r2SCAN predicts that monoclinic La4Si2Sn5 [#10] has a volume of 28.1 Å3/atom.
revTPSS gives monoclinic CrP2 [#12] a volume of 12.3 Å3/atom.
r2SCAN, against HSE06's band edges gives a F interstitial defect in orthorhombic Ga2O5Sr2 [#61] a donor level below the CBM of 3.37 eV, a distance of the deepest charge transition level from the closer band edge of 1.51 eV and an acceptor level position above Ev of 1.51 eV.
r2SCAN gives monoclinic Al2O7Sn2 [#15] a mass density of 4.72 g/cc, an energy relative to competing phases of 157 meV/atom and an energy of cohesion of 5.42 eV atom⁻¹.
r2SCAN gives tetragonal GaMnSn [#129] a volume of 18.9 Å3/atom.
r2SCAN predicts that rhombohedral As2Ba3O6 [#166] has a net magnetization of 0.00 μB/atom.
r2SCAN predicts that Sr5W3O14 [Aea2] has a calculated band-gap energy of 2.84 eV.
the study of a defect (r2SCAN+rVV10, against HSE06's band edges) predicts that a Zn-on-As substitution in rhombohedral As2GeSe4 [#166] has an E_form (mid-gap Fermi level, growth conditions favoring the defect) of 0.11 eV and a formation energy of the defect on its preferred site (Fermi level at midgap, most favourable chemical potentials) of 0.11 eV.
HSE06 predicts that rhombohedral Br3GdI3K3 [#146] has a calculated min. direct gap of 4.67 eV.
r2SCAN predicts that Zr3GeSi [Cmmm] has a mass density of 6.51 g/cc, an energy relative to competing phases of 1 meV/atom, an energy of cohesion of 6.03 eV atom⁻¹ and a total DOS at the Fermi energy of 0.77 per eV per atom.
G₀W₀@r2SCAN (with r2SCAN's spin-orbit coupling added) predicts that Y2CI2 [P-3m1] has a calculated direct bandgap Eg,dir (G0W0 with SOC) of 1.68 eV and a calculated offset of the smallest direct gap above the band gap in G0W0 with SOC of 0.39 eV.
r2SCAN gives a (130) slab of orthorhombic ClF3Nb8O28Ta4 [#65] a surface energy γ of 0.91 J/m2.
r2SCAN gives orthorhombic CoPd2 [#71] a formation energy of 0.01 eV atom⁻¹.
rev-vdW-DF2 predicts that rhombohedral BrIrNd [#166] has a mass density of 8.21 g/cc, an energy relative to competing phases of 17 meV/atom and a total DOS at the Fermi energy of 0.31 per eV per atom.
r2SCAN gives a (11-23) slab of rhombohedral Al3Ca2Ge [#166] a surface energy γ of 0.96 J/m2.
HSE06, as a correction to r2SCAN+rVV10 gives a (100) slab of hafnon (HfO4Si) a HSE06-calculated ionization energy (IE) of 9.12 eV and an electron affinity χ calculated with HSE06 of 1.84 eV.
HSE06 predicts that orthorhombic Ag2BaS4Sn [#23] has a volume of 25.6 Å3/atom. In the lab, Ag2BaS4Sn (I222) shows a volume of 24.78 Å³/atom (diffraction).
r2SCAN predicts that trigonal In2Mg2S5 [#164] has a donor level depth EC − ED (hydrogenic model) of 33.9 meV, an orbit radius of a donor electron in the hydrogenic model of 20.3 Å and a total (electronic + ionic) dielectric constant ε0 for screening of a point charge of 10.5.
r2SCAN gives the (110) surface of LiAlZrO4 [Imma] (remark: may be polar) a surface energy γ of 1.22 J/m2.
learned potential, on a structure that it relaxed and DFT didn't predicts that a (001) slab of tetragonal LaOSn [#129] (slab: large) has a machine-learning force field (MLFF) adsorption energy ΔE_ads of H at a geometry relaxed only with the MLFF of -0.85 eV.
r2SCAN gives orthorhombic Mg2Pd5Te [#55] a formation energy of -0.56 eV atom⁻¹.
HSE06 predicts that AgInS2 [Pna21] has a hole Fermi surface complexity factor (HSE06) of 1.2, a mh* in the lightest direction (HSE06) of 0.66 m₀, a HSE06 hole effective mass along the heaviest direction of 1.83 m₀, a minimum same-k energy spacing between the topmost valence band and the next near the valence band maximum in HSE06 of 0.02 eV, an assured Nv*K* for holes (HSE06) of 1.2 and an assured hole density-of-states effective mass (HSE06) of 1.31 m₀.
r2SCAN gives orthorhombic AgPS [#62] a mass density of 4.55 g/cc, an energy relative to competing phases of 35 meV/atom and an energy of cohesion of 3.23 eV atom⁻¹.
HSE06, as a correction to r2SCAN+rVV10 predicts that a (11-20) slab of rhombohedral Ca3MnO6Zn [#167] has a HSE06-calculated ionization energy (IE) of 4.91 eV and a HSE06 electron affinity of the most stable surface of 0.60 eV.
r2SCAN predicts that tetragonal PrZn11 [#141] has a modulus of rigidity of 58 GPa and a Young's modulus of 145 GPa.
HSE06 gives AgAsO2 [Pbca] a formation energy of -0.80 eV atom⁻¹.
the study of adsorption in HSE06+D4 (starting from r2SCAN's structures) predicts that the (110) surface of Gd2Ru2O7 [Fd-3m] has a HSE06-D4 Ead of H of -1.38 eV.
r2SCAN predicts that a neutral vacant Tl site in tetragonal GaHo5Tl2 [#140] (μ_Tl at the Tl-rich limit) has a defect formation energy of 2.51 eV.
r2SCAN predicts that a (100) slab of triclinic Bi4HgPd6Sr [#2] has a surface energy γ of 0.62 J/m2.
r2SCAN+rVV10 gives hexagonal Ga3Sb3Ti10 [#189] a proportion of the equilibrium crystal habit covered by {0001} faces of 4 %.
r2SCAN gives tetragonal Nb4RuTa4 [#139] a mass density of 12.70 g/cc, an energy relative to competing phases of -6 meV/atom, an energy of cohesion of 7.26 eV atom⁻¹ and a total DOS at the Fermi energy of 1.00 per eV per atom.
r2SCAN gives a (0001) slab of trigonal BaO4Sn3 [#164] a surface energy γ of 0.03 J/m2.